Calculated properties

| compound | symmetry | system | theory | remark | net magnetic moment μ [μB per atom] | lab value |
|---|---|---|---|---|---|---|
| VPt3 | Pm-3m | +1% uniaxial strain along [111] | MN15-L | doubtful | 0.36 | unstrained VPt3 (Pm-3m): saturation moment per atom = 0.025 μB (4.2 K, high-field magnetization to 150 kOe) |
| Sc3MnPb2 | P-3m1 | - | DFT-r2SCAN | - | 0.37 | - |
| Ti₃Cd₂ | R-3m | - | DFT-PBEsol | - | 0.42 | - |
| Ir₂CrGaO₈ | Immm | - | DFT-r2SCAN | - | 0.06 | - |
| Er2BiO2 | I4/mmm | on the lattice of La2BiO2 | DFT-PBEsol | - | 1.13 | - |
| CrRh2Sn | I4/mmm | +1% uniaxial strain along [110] | TM | - | 0.00 | - |
| KFeF₆ | R-3m | - | B3LYP | - | 0.38 | - |
| EuMn₂Sb₂ | P-3m1 | - | DFT-HSE06 | not the ground state | 3.40 | - |